Computed values

Formula	Space group	Case	Theory	Remark	Result	measured
tin dioxide	P6_222	-	DFT-LDA	doubtful	harmonic average of the effective mass of holes over crystal directions 5.970 mₑ	-
Sc2TeO6	R-3	-	GGA-PBEsol	doubtful	harmonic average of the effective mass of holes over crystal directions 3.528 mₑ	-
CuCrS2	R-3m	-	GGA-PBE	-	harmonic average of the effective mass of holes over crystal directions 0.543 mₑ; largest single-site spin moment (m_max) 2.795 Bohr magnetons	CuCrS2 (R3m): ordered moment = 2.37 μB (for Cr, by neutron diffraction)
AlGaInN3	P3m1	-	PBE+SOC	-	harmonic average of the effective mass of holes over crystal directions 0.711 mₑ	-
Al2Ga3InP6	Pm	-	GGA-PBE	doubtful	harmonic average of the effective mass of holes over crystal directions 0.406 mₑ	-
BrCl5Na6	Cmmm	-	r2SCAN meta-GGA	-	harmonic average of the effective mass of holes over crystal directions 1.397 mₑ	-
Pb6SeTe5	C2/m	+1.2% biaxial strain in the (100) plane	GGA-PBE	doubtful	harmonic average of the effective mass of holes over crystal directions 0.133 mₑ	-
K2Li8NbO10Sb	P1	-	r2SCAN meta-GGA	doubtful	harmonic average of the effective mass of holes over crystal directions 2.646 mₑ	-